First-principles data

At the MS0 level, trigonal MgCdBe4Te6 in P3m1, No. 156 shows a calculated band gap of 1.7 eV.
According to PBEsol, trigonal SrMg2PAs in P3m1, No. 156 has a calculated band gap of 1.3 eV.
According to DD-r²SCANH, rhombohedral BaSnO3 in R-3c, No. 167 has a calculated band gap of 3.7 eV. Measurements on BaSnO3 (cubic perovskite, Pm-3m) find a band gap of 3.17 eV (single crystal, 5 K, optical absorption).
At the LDA level, trigonal MgHgBe2Te4 in P3m1, No. 156 shows a calculated band gap of 0.8 eV.
According to optB88-vdW, hexagonal BaZnGe in P63/mmc, No. 194 (+1.6% biaxial strain in the (0001) plane) has a calculated band gap of 0.0 eV.
According to HSE06, RhPt3 in P4/mmm has a calculated band gap of 0.0 eV.
According to r²SCAN+rVV10, cubic CaIn2O4 in Fd-3m, No. 227 (-3.6% biaxial strain in the (001) plane) has a calculated band gap of 2.6 eV. In the lab, unstrained CaIn2O4 (Pnma) shows a band gap of 3.2 eV (powder, approximate, RuO2-loaded photocatalyst).
According to vdW-DF-C09, trigonal SrLaAg2Ga2 in P-3m1, No. 164 (+1.2% uniaxial strain along [11-20]) has a calculated band gap of 0.0 eV.
At the CAM-B3LYP level, tetragonal BeAg2Br4 in I-42m, No. 121 shows a calculated band gap of 6.6 eV.
According to vdW-DF2, tetragonal PdSe in P42/mmc, No. 131 (at 6 GPa) has a calculated band gap of 0.0 eV. When PdSe (B34, P42/m) is measured, the band gap is 0.2 eV (polycrystal, thermal gap, n-type).
According to sX-LDA, half-Heusler TiCoSb (-1% uniaxial strain along [110]) has a calculated band gap of 0.5 eV.
At the LC-ωPBE level, monoclinic Li2SiSeS2 in Cc, No. 9 shows a calculated band gap of 9.0 eV.
At the MN15 level, HgTe in F-43m (+3% uniaxial strain along [111]) shows a calculated band gap of 0.9 eV. Experimentally, unstrained HgTe (F-43m) has a band gap of 0 eV (a semimetal, at an unstated temperature).
According to LDA, orthorhombic GeF2 in P212121, No. 19 has a calculated band gap of 3.9 eV.
At the LDA level, tetragonal AgCuPbSiTe4 in I-4, No. 82 shows a calculated band gap of 0.3 eV.
At the HSE12 level, hexagonal MnGa2In6 in P-62m, No. 189 shows a calculated band gap of 0.0 eV.
At the PBEsol level, orthorhombic LaSeCl in Pnma, No. 62 shows a calculated band gap of 1.1 eV.
According to HISS, Re4S4Te3Se in R3m has a calculated band gap of 0.7 eV.
According to HISS, tetragonal HfO2 (-1.2% biaxial strain in the (100) plane) has a calculated band gap of 7.1 eV. Experiment gives unstrained HfO2 (phase not stated) a band gap of 5.68 eV.
According to GFN1-xTB (tight binding), hexagonal WNbS2Se2 in P-6m2, No. 187 has a calculated band gap of 0.0 eV.
At the HSE06 level, cubic SrAlO3 in Pm-3m, No. 221 shows a calculated band gap of 0.0 eV.
At the HSE06 level, cubic ScZrIr2 in Fm-3m, No. 225 shows a calculated band gap of 0.0 eV.
At the GW (G0W0@PBE) level, orthorhombic CuNCO in Cmcm, No. 63 shows a calculated band gap of 3.0 eV.
According to HISS+SOC, Mg3Hg2ZnS6 in P3m1 has a calculated band gap of 2.1 eV.